DFT results

N4 Sc2 Sn1 Zn1 in #6 by LAK -> volume 14.5 Å³ per atom
Rh1 Ti7 in #71 by DFT-HSE06 (remark: doubtful: it includes the strain energy of another functional's geometry) -> formation energy -0.22 eV per atom
Ca2 I6 Pb1 in #162, neutral lead-on-calcium antisite defect, 27-atom host supercell, chemical potentials taken from the elemental phases by r2SCAN+rVV10 -> formation energy 3.34 eV
(11-20) Mg1 Sn4 Te5 surface in #166, 8.8 Å thin film by DFT-r2SCAN -> electron affinity 3.80 eV
Co2 Sc3 Zn1 in #123 by MACE-MPA-0 (machine-learned potential) -> shear modulus (Hill average) 47.00 GPa, Young's modulus (Hill average) 120.4 GPa, elastic constant C11 171.7 GPa, elastic constant C12 50.61 GPa, elastic constant C13 63.75 GPa, elastic constant C33 128.9 GPa
Cd1 Mg3 O8 Sn2 in #12, indium-for-tin substitution, substituted fraction x = 1/4 by DFT-PBEsol -> net spin moment of the cell 0.957 μB, largest spin moment on one atom 0.176 μB
rock-salt ZrN in Fm-3m by HSEsol -> calculated band gap 0.00 eV [measured: band gap = 0 eV (a metal, no gap)]
tetragonal LaVO4 in #141 by optB88-vdW -> calculated widest gap near the Fermi level 3.037 eV, calculated gap between filled and empty levels 3.037 eV [measured: LaVO4 (monoclinic monazite, P21/c): band gap = 3.5 eV (powder)]
AgCuIn2Te3S in Cm by DFT-HSE06 (remark: doubtful: it includes the strain energy of another functional's geometry) -> formation energy -0.44 eV per atom
(110) Br2 Cs1 surface in #139, 13.8 Å thin film by DFT-PBEsol -> calculated smallest direct gap 2.064 eV
Ge4 Mo2 Si2 W1 in #42 by DFT-PBEsol -> formation energy -0.28 eV per atom
(100) La2 Mg1 O6 Si1 surface in #87, 8.0 Å thin film by DFT-HSE06 -> mean distance to the nearest neighbour 1.909 Å, distance between the film's outermost nuclei 7.503 Å, shortest distance between two atoms 1.687 Å